Computed values

crystal & space group & case & method & remark & calculated bandgap [eV] & experiment \\
\hline
ordered Ba$_{0.5}$Sr$_{0.5}$Ti$_{0.5}$Hf$_{0.5}$O$_{3}$ & I-4, No. 82 & +2% biaxial strain in the (110) plane & DFT-PBEsol & - & 2.44 & - \\
Hf-Nb compound HfNb$_{3}$ & P-6m2, No. 187 & - & RPBE & - & 0.00 & - \\
ordered In$_{0.5}$Ga$_{0.5}$As$_{0.75}$Sb$_{0.25}$ & R3m, No. 160 & +1.5% uniaxial strain along [0001] & WC & - & 0.00 & - \\
ScAl2N3 & P3m1 & - & DFT (LDA) & - & 2.84 & - \\
ordered AlSe$_{0.5}$S$_{0.5}$ & P-6m2, No. 187 & - & GW (G₀W₀@PBEsol) & - & 2.16 & - \\
ordered GeZr$_{0.5}$Ti$_{0.5}$O$_{3}$ & Fm-3m, No. 225 & - & GW (G₀W₀@PBE) & - & 1.79 & - \\
ordered Ge$_{0.25}$Si$_{0.75}$O$_{2}$ & C2/m, No. 12 & +1.5% biaxial strain in the (100) plane, other dimensions held & HSE06@PBE & - & 5.44 & - \\
In8P7As & R3 & - & HSE06@PBE & doubtful: the step to a band edge, which was taken from another method's bands, may not hold here & 0.00 & - \\
In$_{4}$N$_{3}$Cl$_{3}$ & - & ultrathin sheet & DFT (LDA) & - & 1.01 & - \\
ordered In$_{0.5}$Ga$_{0.5}$P$_{0.5}$As$_{0.5}$ & P-4m2, No. 115 & +1.5% biaxial strain in the (001) plane & GW (G₀W₀@PBE) & - & 0.92 & - \\
CdHgSe2 & C2 & - & HSE06@PBE & - & 0.83 & - \\
BiGeSbTe4 & - & nanosheet, +1% in-plane uniaxial strain perpendicular to the shortest lattice vector & DFT-HSE06 & - & 0.51 & - \\
HfSi$_{3}$O$_{8}$ & C2, No. 5 & on the lattice of GeSi3O8 & DFT-PBE & - & 5.29 & - \\
Ag5InSn2 & Pmm2 & at 1 GPa & DFT (LDA) & - & 0.00 & - \\
ordered In$_{0.25}$Ga$_{0.75}$Te$_{0.25}$Se$_{0.75}$ & P3m1, No. 156 & -1.6% biaxial strain in the (0001) plane & PBE0@PBE & - & 2.03 & - \\
HfSn$_{2}$GeO$_{8}$ & Cm, No. 8 & - & rSCAN & - & 2.42 & - \\
K$_{2}$TiF$_{6}$ (potassium hexafluorotitanate(IV)) & P-3m1, No. 164 & +1.5% shear strain between [11-20] and [1-100] & HSEsol & - & 7.11 & - \\
Al$_{3}$Ga$_{3}$As$_{4}$P$_{2}$ & Cm, No. 8 & - & DFT-PBE & - & 1.30 & - \\
palmierite-type strontium orthovanadate & - & +2.4% uniaxial strain along [0001], other dimensions held & vdW-DF & - & 3.46 & unstrained Sr3V2O8 (rhombohedral, R-3m): optical gap 3.85 eV (fundamental absorption boundary, optical absorption) \\
BaMgF$_{4}$ (barium magnesium tetrafluoride) & R-3m, No. 166 & - & DFT-PBE & - & 5.22 & BaMgF4 (Cmc21): optical gap 9.5 eV (absorption onset from transmission and excitation spectra) \\
BiCuSeO & P4/nmm, No. 129 & - & optB88-vdW & - & 0.31 & band gap 0.8 eV (ZrSiCuAs type, approximate) \\
wurtzite SiGe & P63mc & -4.5% uniaxial strain along [11-20] & DFT-PBEsol & - & 0.00 & Si0.5Ge0.5 (alloy, amorphous): optical gap 1.43 eV (film, hydrogenated a-Si,Ge:H, about 50 at.% Ge, magnetron sputtered, Tauc plot) \\
magnesium zinc sulfide (MgZn$_{2}$S$_{3}$) & Pmn2$_{1}$, No. 31 & on the lattice of MgCd2S3 & HSE06@PBE & - & 2.79 & - \\
rock-salt GeS & Fm-3m & - & GW (G₀W₀@LDA) & doubtful: the step to a band edge, which was taken from another method's bands, may not hold here & 0.00 & GeS (orthorhombic): band gap 1.6 eV (indirect) \\